DFT results

Cs2LuAlO4 in Pca21 by DFT-r2SCAN -> theoretical least direct gap 4.31 eV
trigonal ordered CdBr<sub>0.75</sub>Cl<sub>1.25</sub> in No. 164 by HSEsol -> theoretical least direct gap 4.49 eV, density 4.28 g/cm³, energy above competing phases 2 meV/atom
orthorhombic Fe<sub>2</sub>OF<sub>4</sub> in No. 38 by r2SCAN+U -> theoretical least direct gap 2.96 eV
cubic Cr<sub>4</sub>BeZnS<sub>8</sub> in No. 216 by DFT-HSE06 -> theoretical least direct gap 2.41 eV
monoclinic AgYSrS<sub>3</sub> in No. 12 by r2SCAN+rVV10 -> theoretical least direct gap 2.02 eV
cubic Sr<sub>3</sub>PCl<sub>3</sub> in No. 221 by DFT-HSE06 -> theoretical least direct gap 2.44 eV
monoclinic BiBr in No. 12 by r2SCAN+rVV10 -> theoretical least direct gap 0.63 eV
hexagonal Zn<sub>2</sub>Ca<sub>2</sub>P<sub>2</sub>Te in No. 194 by DFT-HSE06 -> theoretical least direct gap 1.41 eV
rhombohedral ordered CdTe<sub>0.6</sub>Se<sub>0.4</sub> in No. 160 by DFT-HSE06 -> theoretical least direct gap 1.05 eV
K2AuP in Cmcm by DFT-HSE06 -> theoretical least direct gap 1.49 eV
rhombohedral Nb<sub>2</sub>Hg<sub>3</sub>S<sub>2</sub>Cl<sub>12</sub> in No. 166 by DFT-PBE -> theoretical least direct gap 2.37 eV
ZnAl2Se4 in I-4 by HSEsol -> theoretical least direct gap 3.28 eV, density 4.39 g/cm³, energy above competing phases -10 meV/atom; vs experiment: band gap 3.52 eV (13 K, optical energy gap), density 4.3 g/cm³
tetragonal MgPbBr<sub>4</sub> in No. 88 by DFT-HSE06 -> theoretical least direct gap 4.62 eV
monoclinic Fe<sub>2</sub>MnS<sub>4</sub> in No. 7 by DFT-HSE06 -> theoretical least direct gap 2.34 eV, density 3.12 g/cm³
triclinic CmWO<sub>3</sub>N in No. 1 by r2SCAN+rVV10 -> theoretical least direct gap 3.12 eV
KBF4 in I41/a by r2SCAN0 -> theoretical least direct gap 11.79 eV, density 2.63 g/cm³; vs experiment: KBF4 (orthorhombic, Pnma): density 2.498 g/cm³
rutile (TiO<sub>2</sub>) by r2SCANh -> theoretical least direct gap 3.10 eV, density 4.29 g/cm³, energy above competing phases 15 meV/atom; vs experiment: smallest direct gap 3.2 eV (rutile), density 4.17 g/cm³ (rutile, given as specific gravity)
Lu2CoTcO6 in P21/m by DFT-r2SCAN -> theoretical least direct gap 1.13 eV
monoclinic BiAgOI<sub>2</sub> in No. 11 by DFT-HSE06 -> theoretical least direct gap 1.39 eV
tetragonal Fe<sub>3</sub>Co<sub>2</sub>Cs<sub>3</sub>O<sub>10</sub> in No. 122 by r2SCAN+U -> theoretical least direct gap 1.78 eV
tetragonal Be<sub>3</sub>Fe in No. 139 by DFT-r2SCAN -> theoretical least direct gap 0.56 eV
BaSeO3 in P21/m by DFT-HSE06 -> theoretical least direct gap 5.36 eV, density 4.96 g/cm³, energy above competing phases -130 meV/atom
rhombohedral HgBi<sub>2</sub>F<sub>8</sub> in No. 166 by DFT-PBEsol -> theoretical least direct gap 3.38 eV
tetragonal PtBa<sub>2</sub>O<sub>2</sub> in No. 87 by DFT-HSE06 -> theoretical least direct gap 0.72 eV, density 7.98 g/cm³, energy above competing phases 468 meV/atom